{"formula": "PdPtNi₂GeTi", "sg": "P4mm, No. 99", "xc": "TPSS", "remark": "doubtful: it includes the strain energy of another functional's geometry", "energy relative to the composition-weighted average of Pd₂Ni₂GeTi and Pt₂Ni₂GeTi in their P4mm forms [meV atom⁻¹]": 23.81}
{"formula": "Tl2ReCl6", "sg": "Fm-3m", "case": "Cd substituting for Tl, 1 in 8", "xc": "GW (G0W0 from r²SCAN)", "remark": "not the ground state; doubtful: the cell's symmetry or starting geometry may have kept it from a lower structure", "theoretical largest E_g near the Fermi energy [eV]": 2.027, "theoretical E_LUMO − E_HOMO [eV]": 2.027}
{"formula": "Ag₂TeI₆", "case": "Bi incorporated on the Te sublattice in a sheet, 1 in every 4 substituted", "xc": "EV93", "electron work function [eV]": 5.6}
{"formula": "(100) Hf₂CrSi₂ surface", "sg": "P4/mbm, No. 127", "case": "16.0 Å thick layer", "xc": "DFT-PBEsol", "net magnetization [Bohr magnetons per atom]": 0.2}
{"formula": "Rb₂NaRhF₆", "sg": "Fm3̄m, No. 225", "xc": "DFT-r2SCAN", "cell volume per atom [Å³/atom]": 15, "lab value": "volume 15.31 Å³/atom (diffraction)"}
{"formula": "CuAg₄", "sg": "Immm, No. 71", "xc": "DFT-r2SCAN", "ρ_calc [g/cm³]": 10.16, "average nearest-neighbor distance [Å]": 2.781, "mean bond length at the Cu site for 12-fold coordination [Å]": 2.804}
{"formula": "TiNbMoCo", "sg": "F4̄3m, No. 216", "case": "neutral Nb antisite on the Co site, relative to the pure elements, supercell of 32 atoms", "xc": "DFT-PBEsol", "formation energy E_f [eV]": 1.0}
{"formula": "(001) LaNiGe₂ surface", "sg": "Cmcm, No. 63", "case": "8.4 Å thick layer", "xc": "r²SCAN+rVV10", "surface energy γ [J m⁻²]": 1.3}
{"formula": "NpSi₃", "sg": "P4/mmm, No. 123", "case": "neutral Si vacancy (site 2 of 2), supercell of 32 atoms", "xc": "DFT-r2SCAN", "remark": "doubtful", "M_tot per cell [Bohr magnetons]": 0.741}
{"formula": "W₄Pt₅Cu", "sg": "P4/mmm, No. 123", "xc": "DFT (LDA)", "density of states within about 0.2 eV of the Fermi energy [states/eV per atom]": 0.634}
{"formula": "(112̄0) Sr₂PtAl surface", "sg": "R3m, No. 160", "case": "4.3 Å thick layer", "xc": "DFT-PBEsol", "remark": "doubtful", "density of states within about 0.2 eV of the Fermi energy [states/eV per atom]": 0.608}
{"formula": "YCo2Zn10", "sg": "C2/m", "xc": "DFT-r2SCAN", "density of states within about 0.4 eV of the Fermi energy [states/eV per atom]": 0.365, "spin polarization near the Fermi level [%]": -1.35, "largest local magnetic moment (spin contribution) [Bohr magnetons]": 1.558}
{"formula": "Y₂CrFe", "sg": "R3m, No. 160", "case": "Mn incorporated on the Cr sublattice, 1 in every 7 substituted", "xc": "DFT (LDA)", "density of states within about 0.4 eV of the Fermi energy [states/eV per atom]": 1.165}
{"formula": "fct CoPt", "case": "As incorporated on the Pt sublattice, 1 in every 16 substituted", "xc": "DFT-r2SCAN", "lattice parameter a [Å]": 2.666, "unit-cell parameter c [Å]": 3.776, "average distance from the dopant site to its 12 nearest neighbors [Å]": 2.680, "relative change in volume per atom [%]": 0.525}
{"formula": "PbSnSSe", "sg": "P21/m", "xc": "DFT-HSE06", "theoretical largest E_g near the Fermi energy [eV]": 0.831, "theoretical E_LUMO − E_HOMO [eV]": 0.831}
{"formula": "AgIn₂", "sg": "Fm3̄m, No. 225", "case": "neutral In vacancy, 24-site supercell, μ_In at the In-rich limit", "xc": "optB88-vdW", "remark": "doubtful", "formation energy E_f [eV]": 1.0}